Formula, Space group, System, Functional, Remark, Calculated lowest direct band-gap energy E_dir [eV], measured
GeSiO4, Cmmm, at 2 GPa, HSE06@PBE, -, 4.745, -
MoSnSi, P3212, -2% biaxial strain in the (0001) plane, HSE06@PBE, -, 0.882, -
alpha-quartz silicon dioxide, P3₂21, -, HSE06@PBE, -, 7.971, "SiO2 (P42/mnm): optical gap = 8.75 eV (single crystal, 290 K, optical absorption threshold)"
CaPtO3, Cmcm, at 4 GPa, HSE06@PBE, -, 3.023, -
B1 sodium iodide, -, 2 GPa, LDA, -, 3.887, NaI (Fm-3m) at ambient pressure: band gap = 5.8 eV
Si3N4, P31c, on the lattice of Ge3N4, LDA, -, 3.280, "unstrained Si3N4 (P31c): optical gap = 5.6 eV (powder, diffuse reflectance edge)"
rock-salt AgCl, Fm-3m, -, PBE+D3, doubtful, 3.011, "smallest direct gap = 5.15 eV (single crystal, direct transition at zone centre)"
GeSnSSe, R3m, -, r²SCAN, -, 0.544, -
GeBrI, -, "freestanding sheet, +1.5% in-plane biaxial strain", PW91+SOC, -, 2.520, -
Cd2SeTe, R3m, -, WC, doubtful: the gap is so narrow that the bands may be crossed or inverted, 0.043, -
Hg2SO4, P2/c, -3% biaxial strain in the (001) plane, r²SCAN+D3(BJ), -, 3.141, -
InGaAl₂Sb₄, Pmm2, -, LDA, -, 0.612, -